DFT results

Ni2 Sc2 Sn1 Te1 (P4̄m2, tetragonal)
functional: r2SCAN+rVV10
net magnetic moment: 0.00 μB per atom

O6 Pb1 V2 (C2/m, monoclinic)
functional: r2SCANh
computed least direct gap: 3.05 eV
density: 4.91 g/cm³
energy above competing phases: 15 meV/atom
experiment: O6 Pb1 V2 (Pnma): density = 5.88 g/cm³; O6 Pb1 V2 (Pnma): band gap = 2.6 eV

N4 Nb3 Zr1 (P6̄m2, hexagonal)
functional: DFT-r2SCAN
density: 7.90 g/cm³
energy above competing phases: 137 meV/atom
cohesive energy: 6.86 eV/atom
states at Fermi level: 0.42 per eV per atom

beta-As₂Te₃ (R3̄m, rhombohedral)
functional: HSE06+D3
electronic permittivity: 34.49
lowest optical vibration at Γ: 47 cm⁻¹
highest vibration at Γ, with the longitudinal shift: 226 cm⁻¹

ZnS2 (Pa-3)
functional: DFT-r2SCAN
shear modulus: 41 GPa
Young's modulus: 105 GPa

spinel ZnFe₂O₄(110) surface
functional: r2SCAN+U
surface energy: 1.55 J/m²

F1 O1 Y1(201) surface (P4̄, tetragonal)
functional: DFT-r2SCAN
surface energy: 1.02 J/m²

Mg4 S1 Se3 (R3̄m, rhombohedral)
functional: HSE06 with spin-orbit coupling where it matters, at 300 K
density-of-states mass of the electrons in HSE06: 0.65 mₑ

Li1 Ni3 (Imm2, orthorhombic)
functional: DFT-r2SCAN
volume: 10.5 Å³ per atom

Ge1 O12 Pb1 Ti2 W2 (Pc, monoclinic)
functional: DFT-r2SCAN
energy above competing phases: 33 meV/atom

Ga2 In1 Se4 (Cc, monoclinic)
functional: r2SCAN+rVV10
lattice thermal conductivity along a at 300 K by the Boltzmann equation in r2SCAN: 1.10 W/(m K)
lattice thermal conductivity along b at 300 K by the Boltzmann equation in r2SCAN: 1.25 W/(m K)
lattice thermal conductivity along c at 300 K by the Boltzmann equation in r2SCAN: 1.16 W/(m K)
free path beyond which half of the heat is carried at 300 K by the Boltzmann equation in r2SCAN: 78.0 nm
mean lattice thermal conductivity with one isotope of each element at 300 K by the Boltzmann equation in r2SCAN: 1.19 W/(m K)
share of the heat-carrying phonons' scattering that is by four-phonon collisions at 300 K by the Boltzmann equation in r2SCAN: 10.0 %

Cs2 Ga1 Lu1 O4 (P1, triclinic)
functional: r2SCANh
formation energy: -2.42 eV per atom

Bi1 Mn1 O3 (Cc, monoclinic)
functional: r2SCAN+U
volume: 12.4 Å³ per atom

Fe4 Ga1 Ge1 Te3 (P3̄m1, trigonal)
functional: DFT-r2SCAN
shear modulus: 13 GPa
Young's modulus: 35 GPa

In6 S4 Se3 (R3, rhombohedral)
functional: DFT-r2SCAN
bulk modulus: 56 GPa

Ge3 Y2 Zn1 (P6/mmm, hexagonal)
functional: DFT-r2SCAN
formation energy: -0.63 eV per atom